Calculated properties

When orthorhombic GaAl2AsSb2 in No. 44 is calculated with PBEsol, the a-axis lattice constant is 4.247 Å, the lattice parameter b is 12.72 Å, the lattice parameter c is 5.983 Å, the density is 4.545 g/cm^3, the mean nearest-neighbour (NN) spacing is 2.532 Å and the minimum distance from Sb to its nearest neighbors is 2.642 Å.
When tetragonal RuPdGe in No. 129 is calculated with PBEsol, the E_f is -0.12 eV atom⁻¹.
When YSc2AlN4 in Cm (+1.5% biaxial strain in the (100) plane, other dimensions held) is calculated with r2SCAN+rVV10, the theoretical smallest direct gap is 1.744 eV.
We ran PET-OMat-S (machine-learned potential) on rhombohedral V7Fe6 in No. 166 (remark: without LO-TO splitting) and found that its highest-frequency Γ mode without LO–TO splitting is 381 cm^-1.
We ran PET-OMat-S (machine-learned potential) on a sheet of MoTe2 (+2% biaxial strain in its plane) and found that its lowest Γ-point phonon frequency excluding acoustic modes (imaginary reported as negative) is 113.2 cm^-1.
We ran MACE-MPA-0+D3(BJ) (machine-learned potential) on trigonal ordered GaTe0.5Se0.5 in No. 156 ((0001)-plane biaxial strain: +1.6%) and found that its lowest Γ-point phonon frequency excluding acoustic modes (imaginary reported as negative) is 24.04 cm^-1.
Experiment gives unstrained Cs2TeCl6 (Fm-3m) an optical gap of 3.15 eV (powder, 300 K, UV-vis absorption). We ran HSE06 on vacancy-ordered double perovskite Cs2TeCl6 in Fm-3m (-2.4% uniaxial strain along [110]) and found that its theoretical energy band gap is 3.55 eV.
We ran PBE on NbWCr2N2 in P4/nmm (+0.75% biaxial strain in the (100) plane) and found that its lattice parameter c is 14.79 Å, its density is 10.20 g/cm^3, its mean nearest-neighbour (NN) spacing is 2.073 Å, its minimum distance from N to its nearest neighbors is 1.988 Å, its first-shell N bond distance (max.) is 2.327 Å and its relative change in the (100) interplanar spacing is -0.564 %.
We ran PBE+D3(BJ) on Mo3ReS8 in P-6m2 (-1.5% biaxial strain in the (0001) plane) and found that its total magnetic moment per atom is 0.00 μ_B/atom.
We ran PBE on NaAgClBr in R3m (+3% biaxial strain in the (0001) plane) and found that its lowest Γ-point phonon frequency excluding acoustic modes (imaginary reported as negative) is 47.42 cm^-1 and its mean clamped-ion dielectric constant is 3.623.
When rhombohedral Na2TaNbO6 in No. 146 is calculated with MACE-MPA-0 (machine-learned potential), the compression modulus is 111 GPa.
In experiments on unstrained MnHg (Pm-3m), the ordered moment is 3.9 μB (for Mn, neutron diffraction). We ran PBE on CsCl-type MnHg in Pm-3m (+3% biaxial strain in the (111) plane, other dimensions held) and found that its density of electronic states g(E) within roughly 0.4 eV on either side of the Fermi level is 0.634 states/eV per atom, its maximum atom-resolved spin moment is 3.915 μ_B and its mean in-plane stress σ∥ (positive = tensile) is 4.655 GPa.
We ran PBE+D3(BJ) on hexagonal ordered In0.5Ga0.5Te in No. 187 and found that its V/N is 32.5 Å^3/atom.
Experimentally, GaP (F-43m) has a volume of 20.24 Å³/atom (diffraction). When wurtzite GaP is calculated with GFN1-xTB (tight binding), the V/N is 22.5 Å^3/atom.
When Si7C in C2/m is calculated with MACE-MPA-0 (machine-learned potential), the V/N is 17.6 Å^3/atom.
When rhombohedral VNbCB in No. 160 is calculated with PBE, the density is 6.530 g/cm^3, the mean nearest-neighbour (NN) spacing is 2.161 Å, the a-axis lattice constant is 3.109 Å, the lattice parameter c is 15.19 Å and the B-site bond length averaged over the 6 nearest neighbours is 2.221 Å.
When trigonal CdCu3S2Se2 in No. 156 (at 8 GPa) is calculated with PBEsol, the density of electronic states g(E) within roughly 0.2 eV on either side of the Fermi level is 0.639 states/eV per atom.
When AgCu2Sn in F-43m is calculated with PBE, the a-axis lattice constant is 6.402 Å, the density is 8.952 g/cm^3 and the mean nearest-neighbour (NN) spacing is 2.772 Å.
When orthorhombic Ga3AlSb3As in No. 38 ((001)-plane biaxial strain: +2.4%) is calculated with r2SCAN (remark: doubtful: so small a gap may close between the k-points), the theoretical energy band gap is 0.06 eV.
We ran LDA on cubic MgHgAl4O8 in No. 216 (remark: doubtful) and found that its hole effective mass mh* harmonically averaged over directions is 0.906 mₑ.
Measurements on AlN (P63mc) find a band gap of 6.2 eV (2H, direct). When wurtzite AlN is calculated with HSE06, the theoretical smallest direct gap is 5.751 eV.
When trigonal K2GeF6 in No. 164 (+1.5% [0001] uniaxial strain, lateral dimensions fixed) is calculated with PBEsol, the low-frequency dielectric constant is 8.2.
We ran LDA on 2H-SiC and found that its lowest Γ-point phonon frequency excluding acoustic modes (imaginary reported as negative) is 260.2 cm^-1.
When monoclinic SnCdTeSe in No. 5 is calculated with PBE (remark: without LO-TO splitting), the highest-frequency Γ mode without LO–TO splitting is 126 cm^-1.